{"formula": "PtNi6CuAl8", "sg": "#47", "case": "-1.5% uniaxial strain along [001]", "xc": "DFT-r2SCAN", "theoretical band gap [eV]": 0.00}
{"formula": "Co2Ni2GeSi3", "sg": "#6", "case": "-1.5% biaxial strain in the (001) plane, other dimensions held", "xc": "optB86b-vdW", "theoretical band gap [eV]": 0.00}
{"formula": "Al2SiO5", "sg": "#15", "observed": "Al2SiO5 (Pnma): band gap = 9.1 eV (single crystal, XPS valence edge plus core-level electron energy loss onset)", "xc": "DFT-PBEsol", "theoretical band gap [eV]": 5.78}
{"formula": "ordered Ga0.5Al0.5N", "sg": "#156", "case": "-2.4% biaxial strain in the (0001) plane", "xc": "HSE06@PBE", "theoretical band gap [eV]": 4.12}
{"formula": "Ga2SeS", "sg": "R3m", "case": "at 6 GPa", "xc": "PBE+D3", "theoretical band gap [eV]": 0.85}
{"formula": "ordered In0.5Al0.5P", "sg": "#115", "case": "-1% biaxial strain in the (001) plane", "observed": "In0.5Al0.5P (alloy, F-43m): smallest direct gap = 2.69 eV (film, 5 K)", "xc": "rVV10", "theoretical band gap [eV]": 1.33}
{"formula": "CdZn2O3", "sg": "Cm", "case": "+3% uniaxial strain along [100], other dimensions held", "xc": "HSE06@PBE", "theoretical band gap [eV]": 1.70}
{"formula": "lead metastannate", "sg": "#99", "observed": "PbSnO3 (Fd-3m): band gap = 2.8 eV (powder, UV-vis diffuse reflectance)", "xc": "HSEsol", "theoretical band gap [eV]": 2.26}
{"formula": "WSO6", "sg": "#99", "xc": "GW (G₀W₀@PBE)", "theoretical band gap [eV]": 2.55}
{"formula": "Li3Sb", "sg": "Fm-3m", "case": "on the lattice of Li3Bi", "observed": "unstrained Li3Sb (β, Fm-3m): band gap = 1.25 eV", "xc": "GW (G₀W₀@LDA)", "theoretical band gap [eV]": 1.30}
{"formula": "titanium orthosilicate", "sg": "#65", "case": "+0.5% biaxial strain in the (010) plane", "xc": "PBE0", "theoretical band gap [eV]": 3.42}
{"formula": "β′-NbRu", "case": "at 3 GPa", "xc": "rSCAN", "theoretical band gap [eV]": 0.00}
{"formula": "ScGa2PO7", "sg": "#8", "case": "+0.75% uniaxial strain along [010]", "xc": "DFT (LDA)", "theoretical band gap [eV]": 4.05}
{"formula": "antifluorite dipotassium sulfide", "xc": "DFT-PBE", "theoretical band gap [eV]": 2.32}
{"formula": "Tl2OsBr6", "sg": "#225", "xc": "DFT (LDA)", "theoretical band gap [eV]": 0.00}
{"formula": "ScAlP2", "sg": "#123", "xc": "DFT-HSE06", "theoretical band gap [eV]": 0.00}
{"formula": "tungsten disulphide", "case": "sheet, +2.4% biaxial strain in its plane", "xc": "GFN1-xTB (tight binding)", "theoretical band gap [eV]": 1.59}
{"formula": "ordered Co2Si0.75Ge0.25", "sg": "#6", "case": "-3% uniaxial strain along [010], other dimensions held", "xc": "DFT-PBEsol", "theoretical band gap [eV]": 0.00}
{"formula": "cobalt monoaluminide", "sg": "#166", "case": "+1.5% uniaxial strain along [11-20]", "observed": "unstrained CoAl (Pm-3m): band gap = 0 eV (metallic, no gap)", "xc": "LAK", "theoretical band gap [eV]": 0.00}
{"formula": "SnPbSe2", "sg": "R-3m", "case": "-2.4% biaxial strain in the (10-10) plane", "xc": "HSEsol", "theoretical band gap [eV]": 0.00}
{"formula": "Cs3Cu8Se6", "sg": "#12", "xc": "rSCAN", "theoretical band gap [eV]": 0.00}
{"formula": "Mg3Cd4HgSe8", "sg": "#6", "case": "+2% biaxial strain in the (010) plane, other dimensions held", "xc": "WC", "theoretical band gap [eV]": 0.64}
{"formula": "MoSSe", "sg": "#8", "case": "+1.5% biaxial strain in the (100) plane, other dimensions held", "observed": "MoSSe (P3m1): optical gap = 1.68 eV (film, 1 layer, photoluminescence)", "xc": "vdW-DF2", "theoretical band gap [eV]": 0.53}
{"formula": "ordered InSb0.75P0.25", "sg": "#215", "xc": "DFT-HSE06", "theoretical band gap [eV]": 0.00}
{"formula": "GaAl2Sb3", "sg": "#44", "xc": "GW (G₀W₀@PBE)", "theoretical band gap [eV]": 1.36}
{"formula": "Hg4S2SeTe", "sg": "#156", "xc": "DFT-HSE06", "theoretical band gap [eV]": 0.00}
{"formula": "ordered In0.5Ga1.5O3", "sg": "#8", "case": "+1% biaxial strain in the (001) plane", "observed": "In0.5Ga1.5O3 (alloy): band gap = 4.55 eV (film)", "xc": "PBE+D4", "theoretical band gap [eV]": 1.46}
{"formula": "MgCaCl4", "case": "sheet", "xc": "DFT-HSE06", "theoretical band gap [eV]": 7.22}
{"formula": "Ga3AlAsP2Sb", "sg": "#25", "xc": "HSE06@PBE", "theoretical band gap [eV]": 1.20}
{"formula": "In2Ga3N5", "sg": "C2", "case": "-3% uniaxial strain along [010], other dimensions held", "observed": "In2Ga3N5 (alloy, P63mc): band gap = 2.05 eV (film, optical transmission)", "xc": "DFT-PBEsol", "theoretical band gap [eV]": 0.71}
{"formula": "Li6NBr3", "sg": "#87", "case": "started as Cm", "xc": "GW (G₀W₀@PBE)", "theoretical band gap [eV]": 3.70}
{"formula": "InAl5Sb6", "sg": "#21", "case": "+3.6% uniaxial strain along [100]", "xc": "HSE06@PBE", "theoretical band gap [eV]": 1.53}